Computed values

BaMoO4 (space group #15), molybdenum-site silicon (SiMo), site fraction 1/4 by B3LYP -> calculated largest Eg near the Fermi energy 3.127 eV, calculated occupied-unoccupied gap 2.305 eV, total spin magnetic moment of the cell 2 μ_B, largest single-site spin moment (m_max) 0.470 μ_B [measured: BaMoO4 (I41/a): optical gap 4.43 eV (at an unstated temperature, by optical absorption, on a single crystal)]
NbCoP (space group #62) by r2SCAN+rVV10 -> volume 12.5 Å³ per atom
YMnPt6 (space group #123), neutral missing manganese atom (VMn), 32-atom cell, μi = μi(pure element) by SevenNet-0 (machine-learned potential) -> E_form 1.92 eV
SrAl2Te4 (space group #97), neutral missing tellurium atom (VTe), 28-atom cell, μi = μi(pure element) by HSE06 (remark: doubtful: it includes the strain energy of another functional's geometry) -> E_form 2.71 eV